## PtB (platinum monoboride) (space group P4/nmm)
TM results
cell volume per atom: 11.2 Å³ per atom
measured: PtB (P63/mmc): volume = 9.91 Å³/atom (diffraction)

## 8H-silicon carbide, -1.5% uniaxial strain along [0001]
mBJ results
theoretical energy band gap: 2.65 eV
measured: unstrained SiC (8H, P63mc): band gap = 2.86 eV (indirect, exciton gap)

## chalcopyrite zinc germanium nitride
PBEsol results
theoretical energy band gap: 1.57 eV
measured: ZnGeN2 (Pna21): band gap = 3.4 eV (vapor-liquid-solid grown, photoluminescence)

## hcp iridium, +1.2% biaxial strain in the (11-20) plane
GFN1-xTB (tight binding) results
cell volume per atom: 15.7 Å³ per atom
measured: unstrained Ir (Fm-3m): volume = 14.15 Å³/atom (diffraction)

## ordered InP0.8Sb0.2 (space group I-4m2), -3% biaxial strain in the (001) plane
PET-OMAD-S (machine-learned potential) results
remark: without LO-TO splitting
top zone-centre optical mode: 332 1/cm

## cadmium silicon phosphide chalcopyrite, -1.5% biaxial strain in the (001) plane, other dimensions held
r2SCAN results
average nearest-neighbor distance: 2.309 Å
shortest Cd–neighbor distance in the first coordination shell: 2.536 Å
longest Cd bond length in the first coordination shell: 2.536 Å

## Sc2AlN (space group P63/mmc)
HSE12s results
lowest zone-centre optic mode frequency (negative when imaginary): 91.10 1/cm

## HfZnNiAl (space group F-43m)
SevenNet-l3i5 (machine-learned potential) results
polycrystalline longitudinal sound velocity: 3.957 km s⁻¹
isotropic aggregate VS: 1.282 km s⁻¹
Debye temperature derived from elastic moduli: 176.0 K

## Li3GaP2O8 (space group C2/m)
MACE-MPA-0 (machine-learned potential) results
G_VRH: 49.43 GPa
Hill-averaged Young's modulus: 125.9 GPa
Hill-averaged Poisson ratio: 0.274
polycrystalline longitudinal sound velocity: 6.868 km s⁻¹
isotropic aggregate VS: 3.835 km s⁻¹
Debye temperature derived from elastic moduli: 592.0 K

## HfPt2Se5Te (space group P3m1)
r2SCAN+rVV10 results
remark: doubtful: the gap is so narrow that the bands may be crossed or inverted
theoretical energy band gap: 0.12 eV

## ordered Fe3Sn0.5Ge0.5 (space group P4/mmm)
PET-OMat-S (machine-learned potential) results
elastic constant C44: 94.62 GPa
Hill-averaged Poisson ratio: 0.278
polycrystalline longitudinal sound velocity: 4.786 km s⁻¹
isotropic aggregate VS: 2.653 km s⁻¹
Debye temperature derived from elastic moduli: 375.7 K

## LiMoOsIn (space group F-43m)
HSE06 results
lowest zone-centre optic mode frequency (negative when imaginary): 142.4 1/cm

## zircon scandium vanadate, at 8 GPa
HISS results
theoretical lowest direct bandgap: 5.122 eV
measured: ScVO4 (I41/amd) at ambient pressure: optical gap = 3.49 eV (77 K, lowest band of the luminescence excitation spectrum)

## MnFeIrSn (space group Pmmm)
PBEsol results
magnetization M: 1.43 μB/atom

## PdAu2In4 (space group R-3m)
PET-OMat-S (machine-learned potential) results
lowest zone-centre optic mode frequency (negative when imaginary): 45.80 1/cm

## Na4Be4AsP3 (space group I4mm)
PBEsol results
static dielectric constant: 12.9

## In5AlAs3Bi3 (space group P3m1)
N12 results
remark: without LO-TO splitting
top zone-centre optical mode: 331 1/cm

## ordered Cs0.5Li0.5I (space group Immm)
PBEsol results
cell volume per atom: 40.9 Å³ per atom

## YAlO3 (yttrium orthoaluminate) (space group P21/m)
r2SCAN results
heat of formation: -3.63 eV atom⁻¹
measured: YAlO3 (perovskite, Pnma): formation enthalpy = -1813.4 kJ/mol (298 K)

## TiMoTaSe6 (space group P3m1)
rVV10 results
bulk modulus B: 43 GPa

## Sc6AlN7 (space group Immm)
PBEsol results
remark: doubtful: the smearing may have much effect on the result
lowest zone-centre optic mode frequency (negative when imaginary): 84.86 1/cm

## Mg3HgS2SeTe (space group Cm)
PBEsol+D3(BJ) results
ΔH_mix relative to Hg4S2SeTe (Cm) and Mg4S2SeTe (Cm): 24.73 meV per atom

## Ga2B2As3Sb (space group Cm)
OFR2 results
remark: doubtful: it includes the strain energy of another functional's geometry
heat of formation: 0.00 eV atom⁻¹

## SrAuCuGe2 (space group I-4m2), +2.25% biaxial strain in the (001) plane, other dimensions held
HSE06 results
near-Fermi-level density of states (DOS, window half-width ≈ 0.2 eV): 0.283 states/eV per atom
strain energy per atom: 9.775 meV per atom
mean in-plane normal stress in the tension-positive convention: 3.281 GPa